monoclinic In4SeS3 (Cm), +1% biaxial strain in the (100) plane; LDA; cell volume per atom 26.4 Å³/atom
cubic CsLiSeO4 (F-43m); r2SCAN+D4 (remark: without LO-TO splitting); highest phonon wavenumber at q = 0 (without LO–TO splitting) 916 cm⁻¹
Sr2SbCl (R-3m); GGA-PBEsol (remark: doubtful); total (electronic + ionic) dielectric constant 18.4
hexagonal-diamond germanium (P6_3/mmc); r²SCAN (remark: without LO-TO splitting); highest phonon wavenumber at q = 0 (without LO–TO splitting) 295 cm⁻¹ [experiment: highest zone-centre phonon 299 cm⁻¹ (4-layer polytype, powder, Raman)]
monoclinic HSbS2 (C2/m); PBEsol+D3(BJ); calculated E_gap 0.87 eV
cubic MgZrCuZn (F-43m); vdW-DF3-opt1; density of states N(E) averaged over approximately E_F ± 0.2 eV 0.410 states/eV per atom; average electron speed at the Fermi level 5.982 10⁵ m/s
Sc3Pt2 (P-3m1); GGA-PBEsol; cell volume per atom 19.8 Å³/atom
InGaAl2N4 (P-42m), +1% biaxial strain in the (001) plane; GGA-PBEsol; calculated E_gap 1.88 eV
Lu2AsPO8 (I-4m2); LDA; ω_max(Γ) of the simulation cell 1053 cm⁻¹; mixing energy relative to LuPO4 and LuAsO4 in the I41/amd structure 6.889 meV atom⁻¹
monoclinic MgBiSbF8 (Cm); rVV10 (remark: without LO-TO splitting); highest phonon wavenumber at q = 0 (without LO–TO splitting) 522 cm⁻¹
rhombohedral Sn2Ge3SiN8 (R3m); GGA-PBEsol (remark: without LO-TO splitting); highest phonon wavenumber at q = 0 (without LO–TO splitting) 875 cm⁻¹
monoclinic Ba4Pd3PtTe4 (C2); HISS; calculated E_gap 1.10 eV
tetragonal MgTi2Au3 (P4/mmm); r²SCAN; frequency of the lowest Γ-point optical mode (negative values denote imaginary frequencies) 57.52 cm⁻¹
monoclinic CdZn3Se2Te2 (Cm), +1.2% biaxial strain in the (001) plane; HSE; unit-cell parameter a 15.98 angstrom; lattice constant b 4.311 angstrom; unit cell dimension c 7.357 angstrom; theoretical density 5.382 g/cc; mean NN distance 2.549 angstrom; smallest first-neighbour distance of cadmium 2.668 angstrom
L10 VPt, +1% biaxial strain in the (001) plane; r2SCAN-L; cell volume per atom 14.4 Å³/atom [experiment: unstrained VPt (P4/mmm): volume 14.08 Å³/atom (diffraction)]
orthorhombic Li2ZnCl2Br2 (Cmmm); PET-MAD-S 1.6 (machine-learned potential); G_H 14.81 GPa; Hill Young's modulus E_H 37.56 GPa; VRH Poisson's ratio 0.268; speed of sound (longitudinal, polycrystalline) 3.644 km/s; v_t (polycrystal) 2.053 km/s; θ_D from elastic constants 246.8 K